Calculated properties

Sc2NiPtCu2Sn2 (space group P-4m2, tetragonal); PET-OMat-S (machine-learned potential); V/N 16.6 A^3/atom
Sn2STe (space group Pmc21); SCAN+rVV10; V/N 28.7 A^3/atom
InAl2As3 (space group Cmc2_1, orthorhombic); SevenNet-0 (machine-learned potential); V/N 25.4 A^3/atom
MgZn4Cd3S2Se2Te4 (space group P1, triclinic); GGA-PBEsol; V/N 26.6 A^3/atom
Sr4CaO5 (space group I4/m, tetragonal); rigid-ion Morse (force field); V/N 16.3 A^3/atom
Mg4In3 (space group P6_3/m, hexagonal); GGA-PBEsol; V/N 22.8 A^3/atom
Na2Ge2BiSbTe6 (space group Cm, monoclinic); r²SCAN; V/N 30.6 A^3/atom
Hf4ZrSe10 (space group C2/m, monoclinic); rVV10; V/N 25.8 A^3/atom
Au3Zn (space group Pm-3m); PET-OMat-S (machine-learned potential); V/N 17.2 A^3/atom [measured: Au3Zn (Cmce): volume 16.26 Å³/atom (diffraction)]
Cs2ThH2S4 (space group P-1, triclinic); MACE-MPA-0 (machine-learned potential); V/N 29.7 A^3/atom
CdZn4Se3Te2 (space group C2, monoclinic); SevenNet-0 (machine-learned potential); V/N 27.1 A^3/atom
SnTeS (space group P4_2mc, tetragonal); r2SCAN+D3(BJ)-ATM; V/N 31.2 A^3/atom
AgAsSe (space group Pnma); GGA-PBEsol; V/N 24.9 A^3/atom
Ba2Sr3Nb4O15 (space group P3m1); r²SCAN; V/N 13.8 A^3/atom
Ba2CaZn11 (space group Immm, orthorhombic); r²SCAN; V/N 21.9 A^3/atom
K2PdF3Br (space group Amm2); GGA-PBEsol; V/N 20.0 A^3/atom